Rb2AsOF5 (I4mm), +1% biaxial strain in the (110) plane by DFT-PBEsol -> average volume per atom 18 A^3/atom
La3Bi2S (Immm) by DFT-r2SCAN -> average volume per atom 33 A^3/atom
BeZnGe2P2As2 (P1) by TPSS (remark: doubtful: it includes the strain energy of another functional's geometry) -> heat of formation -0.2 eV atom⁻¹
CaSn2Se3 (P-3m1) by MACE-MPA-0 (machine-learned potential) -> average volume per atom 28 A^3/atom
TaMoAs2 (Imm2) by DFT-r2SCAN -> heat of formation -0.4 eV atom⁻¹
CaLaIn4 (Imm2) by DFT-r2SCAN (remark: without LO-TO splitting) -> ω_max(Γ) 159 1/cm
Sr2LaAgF8 (I4/mmm) by PET-MAD-S 1.6 (machine-learned potential) -> average volume per atom 16 A^3/atom
Ti2VCu (P42/mmc), on the lattice of Ti2VAu by DFT-HSE06 -> lowest ω_opt(Γ) (< 0 if imaginary) 89.64 1/cm
Sc4HfTiIn6 (I4/mmm) by HISS -> net spin moment 0.2 Bohr magnetons per atom
Al6PAs5 (C222) by PET-MAD-S 1.6 (machine-learned potential) -> heat of formation -0.6 eV atom⁻¹
BTe (Fmm2), on the lattice of BSe by r2SCAN+D4 -> theoretical E_gap 0.0 eV
Cd4ZnS2Se3 (Imm2) by PET-OMat-S (machine-learned potential) -> heat of formation -0.6 eV atom⁻¹
InBiV2O8 (I-4m2) by DFT-HSE06 -> heat of formation -2.0 eV atom⁻¹
Ga3Al2N4P (Cm), +2% biaxial strain in the (010) plane, other dimensions held by PET-OMat-S (machine-learned potential) -> E(ε) − E(0) 11.07 meV per atom, mean in-plane stress σ_∥ (positive = tensile) 6.628 GPa
AlGa3SbAs3 (Pm) by DFT-HSE06 -> theoretical E_gap 0.9 eV
Ag3BiSe4 (C2/m) by TASK -> theoretical E_gap 0.0 eV
CuAu-type CuGaS2 by M11 -> theoretical E_gap 6.7 eV [expt.: CuGaS2 (chalcopyrite, I-42d): band gap = 2.43 eV (direct)]
Mg3ZnSeTe3 (Cm), +1.5% biaxial strain in the (100) plane, other dimensions held by DFT-r2SCAN -> theoretical minimum direct energy gap 2.114 eV
Zn3Al (C2/m), -2% biaxial strain in the (010) plane by DFT-PBEsol -> N(E) within ~0.2 eV of E_F 0.276 states/eV per atom, Fermi-surface average of v_F 13.48 10⁵ m/s
Ba2Zn2SiSn (P-6m2) by DFT-PBEsol -> lowest ω_opt(Γ) (< 0 if imaginary) 61.67 1/cm
NiZnAl (P42/mmc) by DFT-r2SCAN -> volumetric mass density 5.692 g/cm3, mean NN distance 2.435 Å, a-axis lattice constant 4.125 Å, c-axis lattice parameter 5.179 Å, average of the 10 shortest interatomic distances from the Al site 2.659 Å
fcc Ir (Fm-3m), -1.6% biaxial strain in the (111) plane by vdW-DF2 -> ρλ perpendicular to the c-axis 3.923 10⁻¹⁶ Ω m², ρ_0λ along c 3.760 10⁻¹⁶ Ω m², E(ε) − E(0) 15.26 meV per atom, mean in-plane stress σ_∥ (positive = tensile) -10.00 GPa
Y6WO12 (R-3), +3% biaxial strain in the (11-20) plane, other dimensions held by DFT-HSE06 -> theoretical minimum direct energy gap 4.704 eV
Ag2P2O7 (C2/m), +1.12% shear strain between [001] and [010] by DFT-PBEsol -> lowest ω_opt(Γ) (< 0 if imaginary) 51.09 1/cm
WMoNi2 (Pm) by MACE-MPA-0 (machine-learned potential) -> G_H 67.85 GPa, Hill-averaged Young's modulus 186.2 GPa, ν_H 0.372, longitudinal sound velocity v_l (polycrystalline) 5.162 km/s, aggregate shear-wave velocity V_S 2.328 km/s, Debye temperature from elastic constants 331.0 K
In4P2AsSb (P3m1) by PET-OMat-S (machine-learned potential) -> G_H 22.34 GPa, Hill-averaged Young's modulus 57.86 GPa, elastic constant C11 76.36 GPa, elastic constant C12 32.61 GPa, elastic constant C13 28.50 GPa, elastic constant C33 92.38 GPa
ZnCd3Se4 (P-43m) by MACE-MPA-0 (machine-learned potential) -> average volume per atom 28 A^3/atom
Sc2SiGeTe6 (R3) by optPBE-vdW -> electron band mass 0.77 m0
CaRhSiN (P4/nmm) by DFT-PBEsol -> average volume per atom 15 A^3/atom
K4CdAs2 (R-3m), at 4 GPa by DFT-r2SCAN -> average volume per atom 32 A^3/atom [expt.: K4CdAs2 (R-3m) at ambient pressure: volume = 38.42 Å³/atom (diffraction)]
Sr2SnO3F2 (P4/nmm) by DFT-r2SCAN -> average volume per atom 15 A^3/atom
AgAl4 (C2/m), on the lattice of AgZn4 by DFT-PBEsol -> N(E) within ~0.2 eV of E_F 0.343 states/eV per atom, polarization-averaged intraband plasma energy 9.117 eV, product of resistivity and electron mean free path, averaged over directions 7.148 10⁻¹⁶ Ω m²